Computed values

SCAN predicts that wurtzite aluminum antimonide has a cell volume per atom of 29.4 Å³ per atom. When AlSb (F-43m) is measured, the volume is 28.86 Å³/atom (diffraction).
DFT (PBE) gives SrLaAlO4 (strontium lanthanum aluminate) in No. 107 a formation energy per atom of -3.25 eV atom⁻¹.
HSE06@PBE predicts that Hf3Si3N8 in No. 174 has a calculated bandgap energy of 3.57 eV.
DFT (PBEsol) predicts that Ni6In2BiSb in No. 25 (-0.5% biaxial strain parallel to (100)) has a calculated bandgap energy of 0.00 eV.
MACE-MPA-0 (machine-learned potential) predicts that CuCo2Ni3 in No. 12 (remark: without LO-TO splitting) has a highest phonon wavenumber at q = 0 (without LO–TO splitting) of 254 cm^-1.
HSE06@PBE predicts that CaMg2Bi2 in P-3m1 (+3% uniaxial strain along [0001]) has a calculated min. direct gap of 1.097 eV.
AM05 gives ZnIn2 in No. 140 (uniaxial strain ∥ [001]: +1.6%) an average DOS within approximately ±0.2 eV of the Fermi level of 0.357 states/eV per atom.
vdW-DF-cx gives MoSn4S10 in No. 164 (under 2 GPa) (remark: doubtful: the average over energy may be far from the value at the Fermi level itself, and can even change the other way) an average DOS within approximately ±0.4 eV of the Fermi level of 0.195 states/eV per atom.
MACE-MPA-0 (machine-learned potential) predicts that TiGe in No. 129 has a cell volume per atom of 16.4 Å³ per atom.
DFT (r2SCAN) gives NiAs-type MoN in P63/mmc an average DOS within approximately ±0.2 eV of the Fermi level of 0.441 states/eV per atom.
DFT (r2SCAN) gives NaCrSe2 in No. 166 (+3% biaxial strain parallel to (0001)) an εzz (z normal to the (0001) plane) of -2.169 %.
MACE-MPA-0 (machine-learned potential) gives FePtNi6 in No. 25 (+1% biaxial strain parallel to (010)) a cell volume per atom of 11.9 Å³ per atom.
DFT (PBEsol) predicts that BaHfNi4Al6 in P6/mmm (+2.4% biaxial strain in the (0001) plane, other dimensions held) has a calculated bandgap energy of 0.00 eV.
DFT (PBE) gives WMo2 in Fmmm (-2% biaxial strain in the (100) plane) a cell volume per atom of 15.5 Å³ per atom.
DFT (PBEsol) gives BaMg4 in I4/mmm a formation energy per atom of 0.02 eV atom⁻¹.
PBE0@PBE predicts that anti-Ruddlesden-Popper Ca4Sb2O in I4/mmm (-3% biaxial strain in the (001) plane) has a calculated min. direct gap of 2.571 eV.
HSE06@PBE gives KBiHf2O6 in Amm2 (+3% biaxial strain in the (001) plane) a calculated min. direct gap of 5.044 eV.
MACE-MPA-0+D3(BJ) (machine-learned potential) gives LaYO3 (lanthanum yttrium oxide) in No. 156 a cell volume per atom of 14.9 Å³ per atom.
r²SCAN0 predicts that MgSnO2 in P21/m (-0.5% uniaxial strain along [010]) has a calculated bandgap energy of 3.47 eV.
hybrid DFT (HSE06) predicts that a sheet of GeSe (germanium selenide) (under an in-plane biaxial strain of +1.5%) has an electron affinity (EA) of 3.37 eV.
PBE+U predicts that YW2CoO8 in No. 3 has a net magnetic moment μ of 0.17 μB/atom.
MACE-MPA-0 (machine-learned potential) predicts that epsilon-silver vanadium oxide in No. 12 has a cell volume per atom of 12.9 Å³ per atom. In the lab, it shows a volume of 12.13 Å³/atom (diffraction).
EAM (force field) predicts that FePt2Ni4 in No. 166 has a cell volume per atom of 11.9 Å³ per atom.
rVV10 predicts that NbSnSe3Te in No. 156 has a ρ_calc of 6.149 g cm⁻³, an avg. NN distance rNN of 2.769 Å, a cell length a of 3.760 Å, a c lattice constant of 12.71 Å and a mean distance between the tin site and the 6 closest atoms of 2.807 Å.